Calculations on AgAl₃Sb₂Te₂ [No. 26] with r2SCAN+rVV10 yield a density ρ of 4.80 g cm⁻³, an energy above the convex hull of competing phases of 13 meV per atom and a crystal binding energy relative to isolated atoms of 3.43 eV per atom.
Calculations on CoSbSe [No. 198] (carriers: both) with HSE06 with spin-orbit coupling where it matters, at 300 K yield an electron density-of-states effective mass (HSE06) of 3.03 m_e and a hole density-of-states effective mass (HSE06) of 1.26 m_e.
Calculations on AgIr₂S₄ [No. 12] with DFT-HSE06 yield a formation enthalpy of -0.47 eV per atom.
Calculations on MgV4O9 [P4/n] with HSE06, on the structure from r2SCAN+U yield a clamped-ion dielectric permittivity ε(∞) of 3.84.
With G0W0@HSE06 with spin-orbit coupling, we obtain for B₆C [No. 63] (start: HSE06) a class margin from G₀W₀ quasiparticle energies of 1.08 eV and an E_inv (G0W0, negative for inverted bands) of 1.08 eV.
Calculations on SrMnTh2N5 [I4/mcm] with DFT-r2SCAN yield a G-modulus of 84 GPa and an E-modulus of 213 GPa.
Calculations on lead iron tantalate [No. 146] with r2SCAN+U yield a V/N of 13.0 Å³ per atom.
With DFT-r2SCAN, we obtain for In(TeO₃)F [No. 14] a total magnetic moment per atom of 0.00 μB/atom.
With DFT-r2SCAN, we obtain for rutile hafnia [No. 136] (temperature: 300) a r2SCAN BTE lattice thermal conductivity along c at 300 K of 34.50 W m-1 K-1. Measurements on HfO2 (phase not stated) find a thermal conductivity of 1.14 W/(m K) (298 to 698 K).
With r2SCAN+rVV10, we obtain for KAl₂GeAs (0001) [No. 164] a specific surface energy of 0.57 J/m².
With r2SCANh, we obtain for sodium phosphide [No. 225] a V/N of 20.6 Å³ per atom. As measured, Na3P (P63/mmc) has a volume of 23.32 Å³/atom (165 K, diffraction).
With r2SCAN+rVV10, we obtain for Cs₃K₂SnP₃ [No. 14] a G-modulus of 13 GPa and an E-modulus of 33 GPa.
With Boltzmann equation in PET-MAD, on a structure that the potential relaxed and DFT didn't, we obtain for ZrMoC₂ [No. 194] (temperature: 300) a coherence (tunnelling) conductivity normalised to total κL at 300 K (BTE, MLIP force constants) of 1.00 %, a four-phonon scattering fraction for heat-carrying phonons at 300 K (BTE, MLIP) of 16.0 %, a κ-weighted median phonon MFP (MLIP, BTE, 300 K) of 36.8 nm, a phonon thermal conductivity along a at 300 K from the BTE with MLIP force constants of 21.20 W m-1 K-1, a lattice contribution to the thermal conductivity along b at 300 K (Boltzmann transport, ML interatomic potential) of 21.20 W m-1 K-1 and a lattice thermal conductivity κL in the c direction at 300 K from the phonon BTE with a machine learning interatomic potential of 15.96 W m-1 K-1.
Calculations on CaSc₇O₄ [No. 160] with DFT-r2SCAN yield a largest local moment of 0.17 μ_B, a μ_0M_s of 0.05 T, a magnitude of the spin polarisation of the Fermi-level density of states of 36 % and a min(E_non-FM) − EFM of 5 meV per magnetic atom.
Calculations on silicon phosphide [No. 165] with r2SCAN+rVV10 yield a density ρ of 2.30 g cm⁻³, an energy above the convex hull of competing phases of 14 meV per atom and a crystal binding energy relative to isolated atoms of 4.34 eV per atom. Experimentally, SiP (Cmc21) has a density of 2.4 g/cm³ (powder).
Calculations on Ir₂Te₃ [No. 60] with DFT-r2SCAN yield a formation enthalpy of -0.26 eV per atom.
With r2SCAN+rVV10, we obtain for Ba3SiO [Pnma] a density ρ of 4.99 g cm⁻³, an energy above the convex hull of competing phases of -32 meV per atom and a crystal binding energy relative to isolated atoms of 4.32 eV per atom.
Calculations on La₂SbO [No. 129] with r2SCAN+rVV10 yield a formation enthalpy of -2.37 eV per atom.
Calculations on Zr₂NiOsSb₂ (201) [No. 115] (without spin polarization) with DFT-r2SCAN (remark: may be polar) yield a specific surface energy of 1.81 J/m².
Calculations on Sn₂GeOsS₄ [No. 1] with DFT-HSE06 yield a theoretical energy gap of 1.94 eV.
With DFT-r2SCAN, we obtain for Y₃GeS₂ [No. 151] an incompressibility of 85 GPa.
Calculations on MoO3 [P2/c] (wavelength: 193) with HSE06 with independent particles yield an absorption coefficient α at λ = 193 nm from the HSE06 band structure of 109.64 per μm, a HSE06 high-frequency dielectric constant in the independent-particle approximation of 5.16 and an Abbe value based on the HSE06 electronic structure of 15.6. Measurements on MoO3 (Pnma) find an electronic permittivity of 5.31.
Calculations on Sc₂TcNi [No. 225] with r2SCAN+rVV10 yield a G-modulus of 63 GPa and an E-modulus of 162 GPa.
Calculations on CuPt-ordered GaAlAs2 [R3m] (temperature: 300) with Boltzmann equation in r2SCAN yield a κl,avg at T = 300 K (r²SCAN) of 42.9 W m-1 K-1, a κ_lat along the lowest-conductivity axis (T = 300 K, BTE, r²SCAN) of 38.16 W m-1 K-1, a κL,max/κL,min at 300 K (r2SCAN, BTE) of 1.18, a mean relative spectral width of the phonon modes at 300 K from Boltzmann transport theory at the r²SCAN level of 0.32 % and a Wigner coherence term as a fraction of the total lattice thermal conductivity at 300 K (r2SCAN, Boltzmann transport) of 0.15 %. Experimentally, Al0.5Ga0.5As (alloy, F-43m) has a thermal conductivity of 11 W/(m K) (alloy).